First-principles data

mBEEF gives ammonium bromide in Imm2 a volume per atom of 14 A^3/atom. As measured, NH4Br (P-43m) has a volume of 10.67 Å³/atom (diffraction). r²SCAN+SOC gives Mo2Ru3Ag3 in Amm2 a volume per atom of 15 A^3/atom. LDA predicts that Sc2FeRuIn2 in Amm2 (+2.4% uniaxial strain parallel to [100]) has a volume per atom of 17 A^3/atom. HSEsol gives Cu2ZnSnSeTe3 in Cm (ε_biax = +2% in the (001) plane) a volume per atom of 27 A^3/atom. HSE06+D3(BJ) gives PtGe3S4Se2Te2 in P1 a volume per atom of 21 A^3/atom. PET-MAD-S 1.6 (machine-learned potential) gives Al3NPAs in Imm2 a volume per atom of 17 A^3/atom. PET-OMat-S (machine-learned potential) gives Zr2CdN in Cmcm a volume per atom of 17 A^3/atom. PET-OMat-S (machine-learned potential) gives HfRhAu2 in P4/mmm a volume per atom of 17 A^3/atom. r²SCAN gives CoNi5 in P4/mmm (+1.6% uniaxial strain parallel to [110]) a volume per atom of 11 A^3/atom. r²SCAN gives MgCu2Sn2 in C2/m a volume per atom of 20 A^3/atom. LDA gives LuHBrI in P63mc a volume per atom of 22 A^3/atom. MACE-MPA-0 (machine-learned potential) gives YZr2B6 in P6/mmm a volume per atom of 11 A^3/atom. SOGGA11 gives LaCa in R-3m a volume per atom of 42 A^3/atom. SOGGA predicts that Ba2OsBiO6 in R-3 (remark: not the ground state) has a volume per atom of 15 A^3/atom. MS1 predicts that RbNaZn2P2 in P4mm has a volume per atom of 23 A^3/atom. vdW-DF3-opt1 predicts that cuprous hexafluorophosphate in Fm-3m has a volume per atom of 14 A^3/atom.